Simulation summary

Formula  Symmetry  System  Functional  Remark  Result  observed
chalcopyrite MgSiAs2  I-42d  silicon-site manganese, 1 in 8  HSE06  -  theoretical widest gap near the Fermi level 1.137 eV; theoretical gap between filled and empty levels 0.000 eV; net spin moment of the cell 3 μB; largest spin moment on one atom 3.933 μB  undoped MgSiAs2 (I-42d): optical gap 1.83 eV (at an unstated temperature)
InGa3Al3Sb7  Imm2  -  HSE06  -  theoretical widest gap near the Fermi level 1.089 eV; theoretical gap between filled and empty levels 1.089 eV  -
ordered In0.75Al0.25As  Pm  neutral missing arsenic atom (site 2 of 8), 32-atom cell  HSE06  -  theoretical widest gap near the Fermi level 0.406 eV; theoretical gap between filled and empty levels 0.000 eV  -
ScInAl2N4  R-3m  nitrogen-site oxygen (site 1 of 5), 12.5% O  r2SCAN  -  theoretical widest gap near the Fermi level 0.259 eV; theoretical gap between filled and empty levels 0.000 eV  -
Mg2Mo3O8  P63mc  -  LDA  doubtful: a label or description may not fit the structure that was computed  theoretical widest gap near the Fermi level 0.828 eV; theoretical gap between filled and empty levels 0.828 eV  -
BaHfS3  Cmmm  sulfur-site iodine (6-fold site), 1 in 18  PBEsol  -  theoretical widest gap near the Fermi level 0.923 eV; theoretical gap between filled and empty levels 0.000 eV  -
CdZn3S4  Cm  neutral S vacancy (site 1 of 4), 32-atom cell  r2SCAN  -  theoretical widest gap near the Fermi level 1.741 eV; theoretical gap between filled and empty levels 1.741 eV  Cd0.25Zn0.75S (alloy, P63mc): band gap 3.2 eV (film, optical absorption)
K2MoO3S  P-1  sulfur-site fluorine, 1 in 4  HSE06  -  theoretical widest gap near the Fermi level 2.302 eV; theoretical gap between filled and empty levels 1.986 eV; net spin moment of the cell 1 μB; largest spin moment on one atom 0.396 μB  -
Ba3Ti2MnO9  P-3m1  neutral missing oxygen atom (next to 1 Mn and 1 Ti), 30-atom cell  EV93  -  theoretical widest gap near the Fermi level 0.577 eV; theoretical gap between filled and empty levels 0.577 eV  -
HfZrPtS6  P3m1  sulfur-site nitrogen (site 5 of 6), 1 in 24  HSE06+D3(BJ)  -  theoretical widest gap near the Fermi level 1.341 eV; theoretical gap between filled and empty levels 1.341 eV; net spin moment of the cell 1 μB; largest spin moment on one atom 0.775 μB  -
HP2-SiS2  P21/c  Rh substituting for Si (site 3 of 3), 1 in 12  HSE06  -  theoretical widest gap near the Fermi level 1.465 eV; theoretical gap between filled and empty levels 1.465 eV; net spin moment of the cell 1 μB; largest spin moment on one atom 0.490 μB  -
BaLa2MnS5  I4/mcm  lanthanum-site zirconium, 1 in 8  B1WC  not the ground state; doubtful  theoretical widest gap near the Fermi level 0.627 eV; theoretical gap between filled and empty levels 0.627 eV  -